First-principles data

Q: What does PBEsol give for InSb (space group P4/mmm)?
A: The V/N is 28.1 A^3/atom.
Measurements on InSb (F-43m) find a volume of 34.12 Å³/atom (diffraction).